fluorite-type HgF2 by DFT (PBEsol) => bulk elastic modulus 102 GPa [experiment: bulk modulus = 94.4 GPa (powder, high-pressure X-ray diffraction)]
tetragonal BaGa3Al4 (space group P4/mmm) by DFT (PBEsol) => bulk elastic modulus 61 GPa
trigonal BGa2As2Sb (space group P3m1) by PET-OMat-S (machine-learned potential) => bulk elastic modulus 68 GPa
tetragonal YAuCu (space group I4mm) by DFT (PBEsol) => bulk elastic modulus 104 GPa
tetragonal SnPbTi2O6 (space group I4mm) by DFT (PBEsol) => bulk elastic modulus 73 GPa
monoclinic MgZn5TeSSe4 (space group Cm) by MACE-MPA-0+D3(BJ) (machine-learned potential) => bulk elastic modulus 59 GPa
rhombohedral Cd4ZnSTe4 (space group R3m) by DFT (PBEsol) => bulk elastic modulus 45 GPa
HfIrPtNi (space group Pmmm) by hybrid DFT (HSE06) (remark: doubtful: the cells may be in different spin or electronic states, so their differences needn't come from the stated change) => bulk elastic modulus 222 GPa
Si3GeSn2 (space group I-4m2) by DFT (PBEsol) => bulk elastic modulus 67 GPa
monoclinic Cu2HfSe3 (space group P21/m) by DFT (PBEsol) => bulk elastic modulus 43 GPa
trigonal Y2HfAs3 (space group P-3m1) by PET-OMAD-S (machine-learned potential) => bulk elastic modulus 96 GPa
monoclinic LiCuGa2Se2S2 (space group C2) by SevenNet-0 (machine-learned potential) => bulk elastic modulus 49 GPa